Computed values

According to HSE06@PBE, a 2D slab of rhombohedral GeSe in R3m (2 layers) has a calculated direct band gap of 2.138 eV. In the lab, GeSe (Pnma) shows a smallest direct gap of 1.52 eV (nanostructure, 4 layers, diffuse reflectance).

At the HSE06@PBE level, the (0001) β-Ge3N4 surface in P63/m (6.2 Å film) shows a calculated direct band gap of 2.185 eV.

At the PBE+D3(BJ) level, a sheet of Bi4S3Se3 in C2/m (1 layer) shows a calculated direct band gap of 1.255 eV.

At the PBEsol level, the (110) surface of SnGe in F-43m (6.5 Å film, hydrogen-capped) shows a calculated direct band gap of 1.200 eV.

According to PBE, Sr2FeH6 in Fm-3m has a calculated direct band gap of 1.324 eV.

At the PBEsol+D3(BJ) level, wurtzite MgO in P63mc shows a calculated direct band gap of 3.264 eV. Experiment gives MgO (magnesia, Fm-3m) a band gap of 7.8 eV.

At the optB88-vdW level, a film with its surfaces parallel to the (11-20) planes of AlBN2 (about 7 Å thick ({110} on the underlying cubic axes), with Sb for the outermost Al) shows a calculated direct band gap of 2.090 eV.

At the PBE+D3 level, the (010) surface of GeSe2 in Fdd2 (21.3 Å film) shows a calculated direct band gap of 1.458 eV. Experiment gives bulk GeSe2 (P21/c) a band gap of 2.5 eV (crystalline).

According to PBE+D3(BJ), the (11-20) ordered Mg0.5Cd0.5S0.5Se0.5 surface in P3m1 (4.2 Å film) has a calculated direct band gap of 2.941 eV.

At the PBEsol level, a film with its surfaces parallel to the (100) planes of ordered Sc0.6In0.4N (about 9 Å thick ({211} on the underlying cubic axes), with Ga for the outermost Sc) (remark: doubtful: the gap is so narrow that the bands may be crossed or inverted) shows a calculated direct band gap of 0.044 eV.

According to PBEsol, the (10-11) Li6TeO6 surface in R-3 (15.0 Å film) has a calculated direct band gap of 2.675 eV.

At the HSE06 level, SnZnTeSe in R3m (remark: doubtful: the step to a band edge, which was taken from another method's bands, may not hold here) shows a calculated direct band gap of 0.630 eV.